DFT results

With PBEsol, we obtain for Na3As-type sodium phosphide an atomic volume of 23.1 Å3/atom. Experiment gives it a volume of 23.32 Å³/atom (165 K, diffraction).
Calculations on Sn2Pb3SeTe4 [Cm] with PBEsol yield a calculated HOMO-LUMO gap of 0.175 eV.
With r²SCAN, we obtain for the ZrMnSrN3(010) surface [P21/m] (9.9 Å film) a largest local magnetic moment (spin contribution) of 2.352 μB.
With HSE06, we obtain for the PdYAs(100) surface [Pnma] (13.9 Å film) a work function of 2.59 eV.
With ωB97X, we obtain for Ba2Pd2SeS3 [Pm] a calculated energy gap of 5.65 eV.
Calculations on Sn substituting for Sb (6-fold site) in CaV3Sb4 [Fmmm] (1 in 16) with MACE-MPA-0 (machine-learned potential) yield an energy of substitution of 0.20 eV.
With r²SCAN, we obtain for the ordered InP0.25As0.75(010) surface [Cm] (10.7 Å film) a CBM depth below vacuum of 4.09 eV.
With PBEsol, we obtain for the Co2ZrAs2(100) surface [P4/nmm] (5.9 Å film) a magnetic moment per atom of 0.10 μ_B/atom.